Computed values

When LaNiSb [P6$_{3}$/mmc, #194] (ε$_{biax}$ = +2.4% in the (10$\bar{1}$0) plane) is calculated with GGA-PBEsol, the average volume per atom is 23.4 Å³ per atom.

We ran HSEsol on Zr$_{2}$CrMnCo$_{2}$ [Cmcm, #63] (ε$_{biax}$ = -3% in the (100) plane) and found that its DOS within ~0.4 eV of E$_{F}$ is 0.489 states/eV per atom, its spin polarization near the Fermi level is -12.22 % and its largest single-site spin moment (m$_{max}$) is 2.846 μ_B.

We ran DD-r2SCANH on Ca$_{2}$SiS$_{4}$ [P2$_{1}$/m, #11] (lattice parameters set to Sr$_{2}$SiS$_{4}$ values) and found that its theoretical minimum direct energy gap is 4.700 eV.

When an isolated sheet of ZnBr$_{2}$ is calculated with LDA, the theoretical minimum direct energy gap is 3.644 eV.

When SnTe3 [P4/nmm] (started as P21/m) is calculated with LDA (VWN) (remark: doubtful: it includes the strain energy of another functional's geometry), the relative energy vs. the P4/nmm polymorph is 0.14 meV/atom.

When PbHg2S3 [Cc] is calculated with r²SCAN, the density ρ is 7.062 g/cc, the mean nearest-neighbour distance is 2.597 Å, the unit-cell edge length a is 6.890 Å, the length of lattice vector b is 14.56 Å, the unit-cell edge length c is 6.868 Å and the angle between the a and c axes of the conventional cell is 105.9 deg.

We ran GGA-PBEsol on TaNb$_{6}$WC$_{4}$ [P3m1, #156] (ε$_{biax}$ = +1% in the (0001) plane) and found that its average volume per atom is 13.8 Å³ per atom.

When Ni$_{4}$Cu$_{3}$ [I4/mmm, #139] is calculated with HSE, the theoretical bandgap is 0.00 eV.

We ran WC on Os2Al3Ga [C2] and found that its theoretical bandgap is 0.45 eV.

When Ag$_{3}$Ge [P6$_{3}$/mmc, #194] is calculated with PET-OMat-S (machine-learned potential), the bulk modulus B$_{0}$ is 76 GPa.

We ran MACE-MPA-0 (machine-learned potential) on FeB-type ZrGe (under 4 GPa) and found that its average volume per atom is 18.4 Å³ per atom.

We ran r²SCAN on C12H36Cl12O6S6Tc3 [P-1] (at 3 GPa) (remark: doubtful) and found that its average electron effective mass is 4.68 m_0.

We ran PET-MAD-S 1.6 (machine-learned potential) on Ir$_{4}$CuAuZn$_{6}$ [P2/m, #10] and found that its average volume per atom is 13.6 Å³ per atom.

When Pt7Al [Fm-3m] (+2% uniaxial strain along [111]) is calculated with MACE-MPA-0 (machine-learned potential), the average volume per atom is 15.5 Å³ per atom.

When BaZnPb$_{2}$ [I4/mmm, #139] (+1% strain applied along the [110] axis) is calculated with SOGGA11, the average volume per atom is 30.6 Å³ per atom.

When TaTe$_{2}$ [P6$_{3}$/mmc, #194] is calculated with HSE, the theoretical bandgap is 0.00 eV. When TaTe2 (C2/m) is measured, the band gap is 0 eV (metallic, no gap).